Task: estimate the LDA result for w-InN (uniaxial strain ε = +0.75% along [1-100]) (remark: without LO-TO splitting).
Answer: highest Γ-point phonon frequency 579 cm^-1
In the lab, InN (F-43m) shows a highest zone-centre phonon of 457 cm⁻¹ (film, Raman scattering).

Q: What does PET-OMat-S (machine-learned potential) give for ordered K0.5Rb0.5H (P4/mmm) (remark: without LO-TO splitting)?
A: The highest Γ-point phonon frequency is 742 cm^-1.